DFT results

crystal & symmetry & system & functional & remark & result & experiment \\
\hline
2H-MoTe2 & P63/mmc & +2.4% uniaxial strain along [1-100] & rVV10 & - & unit-cell parameter a 3.659 angstrom; unit-cell edge length c 14.15 angstrom; crystallographic density Dx 7.218 g/cm³; average nearest-neighbor distance 2.765 angstrom; shortest Mo–neighbor distance in the first coordination shell 2.765 angstrom; longest center-to-vertex distance in the Mo coordination polyhedron 2.784 angstrom & unstrained MoTe2 (2H hexagonal, P63/mmc): a = 3.519, c = 13.963 Å (powder, 300 K, X-ray pair distribution function refinement); unstrained MoTe2 (hexagonal, P63/mmc): density = 7.78 g/cm³ (powder, theoretical density from lattice constants) \\
ordered Ge0.5Si0.5C & P-6m2 & - & rev-vdW-DF2 & - & unit-cell parameter a 3.170 angstrom; unit-cell edge length c 6.924 angstrom; crystallographic density Dx 3.438 g/cm³; average nearest-neighbor distance 1.830 angstrom & - \\
ordered W0.5Mo0.5O3 & Imma & at 1.5 GPa & r2SCAN meta-GGA & - & unit-cell parameter a 7.474 angstrom; cell parameter along the b axis 7.475 angstrom; unit-cell edge length c 7.975 angstrom; crystallographic density Dx 5.603 g/cm³; average nearest-neighbor distance 1.810 angstrom; shortest Mo–neighbor distance in the first coordination shell 1.721 angstrom & - \\
Ba2ZrTiO6 & P4/mmm & at 4 GPa & DFT (PBE) & - & unit-cell parameter a 5.776 angstrom; unit-cell edge length c 4.120 angstrom; crystallographic density Dx 6.157 g/cm³; average nearest-neighbor distance 2.185 angstrom; shortest Ti–neighbor distance in the first coordination shell 1.978 angstrom; longest center-to-vertex distance in the Ti coordination polyhedron 2.060 angstrom & - \\
WReO6 & Pmma & +1% uniaxial strain along [100] & DFT (PBEsol) & - & unit-cell parameter a 5.387 angstrom; cell parameter along the b axis 3.772 angstrom; unit-cell edge length c 10.60 angstrom; crystallographic density Dx 7.186 g/cm³; average nearest-neighbor distance 1.879 angstrom; shortest W–neighbor distance in the first coordination shell 1.886 angstrom & - \\
PbSnSSe & Pmm2 & under biaxial strain of -1.5% in the (001) plane & DFT (PBE) & - & unit-cell parameter a 4.181 angstrom; cell parameter along the b axis 5.931 angstrom; unit-cell edge length c 4.460 angstrom; crystallographic density Dx 6.559 g/cm³; average nearest-neighbor distance 2.860 angstrom; shortest S–neighbor distance in the first coordination shell 2.742 angstrom & - \\
In2CS & R-3m & - & DFT (PBEsol) & - & unit-cell parameter a 3.550 angstrom; unit-cell edge length c 18.27 angstrom; crystallographic density Dx 6.836 g/cm³; average nearest-neighbor distance 2.478 angstrom & - \\
LaYSc2O6 & I-42m & +0.5% biaxial strain in the (110) plane & DFT (PBEsol) & - & unit-cell parameter a 5.591 angstrom; unit-cell edge length c 8.051 angstrom; crystallographic density Dx 5.460 g/cm³; average nearest-neighbor distance 2.120 angstrom; shortest O–neighbor distance in the first coordination shell 2.012 angstrom; longest center-to-vertex distance in the O coordination polyhedron 2.087 angstrom & - \\
ordered Sn0.25Si0.75C & P3m1 & under biaxial strain of +2% in the (0001) plane & DFT (PBEsol) & - & unit-cell parameter a 3.263 angstrom; unit-cell edge length c 10.48 angstrom; crystallographic density Dx 4.313 g/cm³; average nearest-neighbor distance 1.916 angstrom; shortest Sn–neighbor distance in the first coordination shell 2.076 angstrom; longest center-to-vertex distance in the Sn coordination polyhedron 2.199 angstrom & - \\
Ca2CoAl3O8 & P21 & - & PBE+U & - & unit-cell parameter a 5.159 angstrom; cell parameter along the b axis 8.803 angstrom; unit-cell edge length c 8.311 angstrom; conventional unit cell angle β 95.50 ° & - \\
Sr2RuNbO6 & P4/mmm & - & DFT (PBE) & - & unit-cell parameter a 4.032 angstrom; unit-cell edge length c 7.976 angstrom; crystallographic density Dx 5.958 g/cm³; average nearest-neighbor distance 2.137 angstrom; shortest Ru–neighbor distance in the first coordination shell 2.016 angstrom; longest center-to-vertex distance in the Ru coordination polyhedron 2.032 angstrom & - \\
RuCoNi & Cm & under biaxial strain of +2.4% in the (100) plane & DFT (PBEsol) & - & unit-cell parameter a 10.70 angstrom; cell parameter along the b axis 2.606 angstrom; unit-cell edge length c 5.176 angstrom; crystallographic density Dx 10.35 g/cm³; average nearest-neighbor distance 2.498 angstrom; shortest Ni–neighbor distance in the first coordination shell 2.514 angstrom & - \\
ordered Si0.5Ge2.5P4 & Pm & at 1.5 GPa & r2SCAN meta-GGA & - & unit-cell parameter a 9.751 angstrom; cell parameter along the b axis 3.725 angstrom; unit-cell edge length c 9.802 angstrom; crystallographic density Dx 3.411 g/cm³; average nearest-neighbor distance 2.284 angstrom; shortest Ge–neighbor distance in the first coordination shell 2.280 angstrom & - \\
ZnSnF6 & Pm & - & PBE+D3(BJ) & - & unit-cell parameter a 4.185 angstrom; cell parameter along the b axis 5.664 angstrom; unit-cell edge length c 4.937 angstrom; crystallographic density Dx 4.650 g/cm³; average nearest-neighbor distance 1.950 angstrom; conventional unit cell angle β 114.5 ° & - \\
Sr2TiNbO6 & P4/mmm & - & DFT (PBEsol) & - & unit-cell parameter a 5.591 angstrom; unit-cell edge length c 3.970 angstrom; crystallographic density Dx 5.513 g/cm³; average nearest-neighbor distance 2.138 angstrom; shortest Sr–neighbor distance in the first coordination shell 2.795 angstrom; longest center-to-vertex distance in the Sr coordination polyhedron 2.801 angstrom & - \\
Cr5B3 & I4/mcm & uniaxial strain ∥ [001]: -1.2% & DFT (PBE) & - & unit-cell parameter a 5.450 angstrom; unit-cell edge length c 9.820 angstrom; crystallographic density Dx 6.658 g/cm³; average nearest-neighbor distance 2.085 angstrom; shortest Cr–neighbor distance in the first coordination shell 2.150 angstrom; longest center-to-vertex distance in the Cr coordination polyhedron 2.478 angstrom & unstrained Cr5B3 (Cr5B3 type, I4/mcm): a = 5.46 Å \\
Bi2Sb2STe5 & Pm & uniaxial strain ∥ [100]: +3% & PBE+D3(BJ) & - & unit-cell parameter a 7.609 angstrom; cell parameter along the b axis 4.231 angstrom; unit-cell edge length c 10.16 angstrom; crystallographic density Dx 7.016 g/cm³; average nearest-neighbor distance 2.958 angstrom; shortest Bi–neighbor distance in the first coordination shell 2.775 angstrom & - \\
ordered Ni2Ge0.25Si0.75 & Pm & uniaxial strain ∥ [001]: -1.2% & DFT (PBE) & - & unit-cell parameter a 5.125 angstrom; cell parameter along the b axis 3.755 angstrom; unit-cell edge length c 7.036 angstrom; crystallographic density Dx 7.683 g/cm³; average nearest-neighbor distance 2.323 angstrom; shortest Ni–neighbor distance in the first coordination shell 2.268 angstrom & - \\
rock-salt PbSe & - & uniaxial strain ∥ [111]: -1% & DFT (PBE) & - & unit-cell parameter a 6.212 angstrom; crystallographic density Dx 7.932 g/cm³; average nearest-neighbor distance 3.106 angstrom; shortest Se–neighbor distance in the first coordination shell 3.106 angstrom; longest center-to-vertex distance in the Se coordination polyhedron 3.106 angstrom; average lateral strain 0.339 % & unstrained PbSe (Fm-3m): a = 6.147 Å (300 K); unstrained PbSe (rock salt, Fm-3m): density = 8.3 g/cm³ (300 K) \\
Ti2NbMoSi4 & Pmm2 & - & DFT (PBE) & doubtful & unit-cell parameter a 3.232 angstrom; cell parameter along the b axis 7.964 angstrom; unit-cell edge length c 4.689 angstrom & - \\
ScZrRu3Ni3 & P-4m2 & - & DFT (PBEsol) & - & unit-cell parameter a 3.838 angstrom; unit-cell edge length c 7.408 angstrom; crystallographic density Dx 9.367 g/cm³; average nearest-neighbor distance 2.648 angstrom; shortest Ru–neighbor distance in the first coordination shell 2.643 angstrom; longest center-to-vertex distance in the Ru coordination polyhedron 2.714 angstrom & - \\
CsLuC2O6 & C2/c & - & r2SCAN meta-GGA & - & unit-cell parameter a 9.007 angstrom; cell parameter along the b axis 9.766 angstrom; unit-cell edge length c 7.535 angstrom; crystallographic density Dx 4.666 g/cm³; average nearest-neighbor distance 1.549 angstrom; conventional unit cell angle β 113.2 ° & - \\
Ge3Sn & P-4m2 & -2.4% uniaxial strain along [110] & DFT (PBE) & - & unit-cell parameter a 4.196 angstrom; unit-cell edge length c 6.053 angstrom; crystallographic density Dx 5.247 g/cm³; average nearest-neighbor distance 2.558 angstrom; shortest Ge–neighbor distance in the first coordination shell 2.528 angstrom; longest center-to-vertex distance in the Ge coordination polyhedron 2.648 angstrom & - \\
ordered GeS0.25Se0.75 & Pm & under biaxial strain of -0.5% in the (001) plane & rev-vdW-DF2 & - & unit-cell parameter a 4.351 angstrom; cell parameter along the b axis 3.823 angstrom; unit-cell edge length c 10.95 angstrom; crystallographic density Dx 5.104 g/cm³; average nearest-neighbor distance 2.540 angstrom; shortest Ge–neighbor distance in the first coordination shell 2.435 angstrom & - \\